Computed values

YInO3 (P6_3cm) was studied in HSE06, where its mean atomic volume equals 13.9 Å^3/atom. When it is measured, the volume is 13.86 Å³/atom (diffraction).

Within r²SCAN, Er2PdGa3 (Cm) is found to have a mean atomic volume of 19.3 Å^3/atom.

Within HSE06, Mg4Mo2O9 (P-3c1) is found to have a mean atomic volume of 10.4 Å^3/atom.

Sc4ZrN5 (Immm) was studied in r²SCAN, where its mean atomic volume equals 11.5 Å^3/atom.

RaMo3O10 (P2_1/c) was studied in r2SCANh, where its mean atomic volume equals 14.2 Å^3/atom.

Zn3Al24O40 (Cm) was studied in r²SCAN, where its mean atomic volume equals 9.4 Å^3/atom.

Within r²SCAN, ullmannite-type PdSbS (P2_13) is found to have a mean atomic volume of 20.3 Å^3/atom.

Within r²SCAN, V5Mo (P-3m1) is found to have a mean atomic volume of 13.8 Å^3/atom.